First-principles data

| Formula | Space group | Case | Theory | Volume [Å3/atom] | experiment |
|---|---|---|---|---|---|
| GeSi5 | Cm | +2.4% biaxial strain in the (001) plane | r2SCAN | 22.8 | - |
| WAl₂ intermetallic | Cmmm | - | RPBE | 15.4 | - |
| cubic Laves phase Au₂Pb | - | - | PET-OMat-S (machine-learned potential) | 22.2 | volume 20.75 Å³/atom (diffraction) |
| YSc₂AlN₄ (yttrium scandium aluminum nitride) | Cm | Cm order with 46% unlike pairs | PBEsol | 11.4 | - |
| Li₃AlAs₂Mo₂O₁₄ | P-1 | +1.2% uniaxial strain along [001] | PBE | 11.7 | unstrained Li3AlAs2Mo2O14 (P-1): volume 11.31 Å³/atom (298 K, diffraction) |
| ordered Cd₀.₅Zn₀.₅Se | P3m1 | - | Stillinger-Weber (force field) | 25.1 | - |
| β′-AgCd | - | - | PW91 | 19.3 | volume 18.46 Å³/atom (diffraction) |
| NbMnP (niobium manganese phosphide) | Pnma | - | PBE | 13.1 | - |
| Li₂CuInAs₂ (lithium copper indium arsenide) | R3m | at 10 GPa | PBE | 16.6 | - |
| ordered Sn₀.₂₅Ge₀.₂₅Si₀.₅O₂ | C2 | +1% biaxial strain in the (010) plane | MACE-MPA-0 (machine-learned potential) | 17.0 | - |
| ordered InP₀.₂₅As₀.₂₅Sb₀.₅ | I-4 | +1.5% biaxial strain in the (001) plane | PET-OMat-S (machine-learned potential) | 32.4 | - |
| ordered Hf₀.₇₅Ti₀.₂₅O₂ | C222 | - | PET-OMat-S (machine-learned potential) | 13.5 | - |
| WMoSe2Te2 | P21/m | -1.6% biaxial strain in the (001) plane | PBE+D3(BJ) | 22.5 | - |
| Ge₂SbAuTe₅ | P3m1 | - | rev-vdW-DF2 | 27.6 | - |
| Be₃MgO₄ (beryllium magnesium oxide) | I-42m | -1% biaxial strain in the (100) plane | PBE+D3(BJ) | 7.9 | - |
| AgMgAuSn | F-43m | - | rev-vdW-DF2 | 19.5 | - |
| ordered Hf₀.₅Ti₀.₅O₂ | P2/c | - | PBE | 11.4 | - |
| La₂FeAlO₆ (lanthanum iron aluminum oxide) | Fm-3m | at 2.5 GPa | SevenNet-0 (machine-learned potential) | 11.5 | - |
| HfCr₅CN₅ | P3m1 | - | MACE-MPA-0 (machine-learned potential) | 8.9 | - |
| AsSbSeTe₂ | Imm2 | - | PBE | 29.2 | - |
| SiC (silicon carbide) | Imm2 | - | LDA | 10.4 | SiC (R3m): volume 10.33 Å³/atom (diffraction) |
| Cu₆AlSn intermetallic | Pmm2 | +3% uniaxial strain along [001] | PBEsol | 13.1 | - |
| AuS (gold monosulfide) | F-43m | - | PW91 | 23.0 | - |
| TiMoTe4 | C2/m | +2% uniaxial strain along [010] | rev-vdW-DF2 | 26.2 | - |